B2 ZrRu | PBE (remark: without LO-TO splitting) | top optical phonon: 181 cm-1
V₂PtNiSi₄ (No. 6) | PBE | calculated band gap: 0.00 eV
PdAuAgBi (No. 166), at 20 GPa | LDA | density of states within about 0.2 eV of the Fermi level: 0.252 states/eV per atom
Se (No. 221) | LDA | density of states within about 0.2 eV of the Fermi level: 0.474 states/eV per atom | mean Fermi velocity: 16.61 10⁵ m/s | energy relative to the P3221 structure: 72.14 meV/atom
Ba2ZrTiO6 (P4mm) | B3LYP | calculated band gap: 4.32 eV; vs experiment: Ba2ZrTiO6 (alloy, Pm-3m): band gap 3.3 eV (diffuse reflectance)
NiPt₃Si₄ (No. 107) | MACE-MPA-0 (machine-learned potential) | volume: 13.8 Å³/atom
TiSn₂S₆ (No. 164) | LDA (remark: doubtful: it includes the strain energy of another functional's geometry) | energy of formation: -0.80 eV/atom
ordered Ge₀.₇₅Sn₀.₂₅O₂ (No. 71) | PBEsol | volume: 10.1 Å³/atom
VNbSe₄ (No. 187) | PBE+D3(BJ) | volume: 20.2 Å³/atom
TiW (No. 65), +2.4% shear strain between [010] and [100] | PET-MAD-S 1.6 (machine-learned potential) | lowest optical phonon at the zone centre (negative if imaginary): 142.6 cm⁻¹
HfNbTi₂O₈ (No. 35) | optB88-vdW | calculated band gap: 0.00 eV
FeIn₂S₄ (No. 227), +3.6% uniaxial strain along [001] | PBEsol | density of states within about 0.4 eV of the Fermi level: 0.388 states/eV per atom | spin polarisation near the Fermi level: -92.79 % | largest spin moment on one atom: 3.078 μB | energy relative to the unstrained cell: 5.691 meV/atom | uniaxial stress, positive in tension: 2.475 GPa
WC-type VN | PBEsol | mean Fermi velocity: 2.532 10⁵ m/s
Y₃Sc₂InN₆ (No. 156), +1% biaxial strain in the (0001) plane, other dimensions held | PW91 | calculated smallest direct gap: 1.097 eV
LiFeO₂ (No. 186) | PBE (remark: not the ground state) | volume: 9.4 Å³/atom
Ga₄SnO₈ (No. 12) | PBEsol | mean distance from the Sn site to its 6 nearest neighbours: 2.064 Å
BaS₃ (No. 113) | PET-OMat-S (machine-learned potential) | volume: 25.8 Å³/atom; vs experiment: BaS3 (P21212): volume 24.16 Å³/atom (diffraction)
CoPtNi₂ (No. 10) | EAM (force field) | lowest optical phonon at the zone centre (negative if imaginary): 98.44 cm⁻¹
H2MnFeO4 (Pmc21), -1.5% uniaxial strain along [010] | PET-OMat-S (machine-learned potential) | volume: 8.8 Å³/atom
In₂GaAlN₄ (No. 156) | SCAN | volume: 13.2 Å³/atom
NiSi2 (Fm-3m), -1% uniaxial strain along [001] | PBE | density of states within about 0.2 eV of the Fermi level: 0.294 states/eV per atom | mean Fermi velocity: 6.571 10⁵ m/s
Cs₂FeGaS₄ (No. 5), -3% biaxial strain in the (001) plane | LDA | lattice constant a: 6.970 Å | lattice constant b: 11.39 Å | lattice constant c: 5.684 Å | density: 4.139 g/cm³ | mean distance to the nearest neighbour: 2.526 Å | shortest distance from S to its first shell of neighbours: 2.228 Å
Si2GeN4 (P21/m), -2% uniaxial strain along [010] | PBEsol (remark: without LO-TO splitting) | top optical phonon: 1023 cm-1
K2ClBr (R-3m), -1% biaxial strain in the (0001) plane | PBEsol | lattice constant a: 4.458 Å | lattice constant c: 22.36 Å | density: 2.505 g/cm³ | mean distance to the nearest neighbour: 3.152 Å | shortest distance from K to its first shell of neighbours: 3.126 Å | longest distance from K to its first shell of neighbours: 3.231 Å
CoNiSi₂ (No. 4) | PBE | density of states within about 0.2 eV of the Fermi level: 0.418 states/eV per atom
ordered WSe₁.₇₅Te₀.₂₅ (No. 156), -3% biaxial strain in the (0001) plane | GFN1-xTB (tight binding) | hole mass (harmonic mean over directions): 0.585 m_e | energy relative to the unstrained cell: 22.95 meV/atom | mean in-plane stress, positive in tension: -6.933 GPa
MgCuP (No. 62) | PBEsol | lowest optical phonon at the zone centre (negative if imaginary): 73.77 cm⁻¹
Zn₆S₅Se (No. 156) | PW91 | hole mass (harmonic mean over directions): 0.445 m_e
ordered Mg₀.₄Zn₀.₆O (No. 44) | r2SCAN+D3(BJ) | calculated smallest direct gap: 2.114 eV; vs experiment: Mg0.4Zn0.6O (alloy, wurtzite, P63mc): optical gap 4.35 eV (film, 298 K, direct-gap plot, excitonic edge, barrier layer, optical transmittance)
HfMoO₅ (No. 12), -1.6% uniaxial strain along [100] | PET-OMat-S (machine-learned potential) (remark: without LO-TO splitting) | top optical phonon: 913 cm-1
Ge₂Si (No. 12), +0.5% biaxial strain in the (010) plane | HSE06@PBE | calculated smallest direct gap: 0.859 eV
Zr2Mo5CrN8 (P2/m), at 6 GPa | SCAN | density of states within about 0.4 eV of the Fermi level: 0.434 states/eV per atom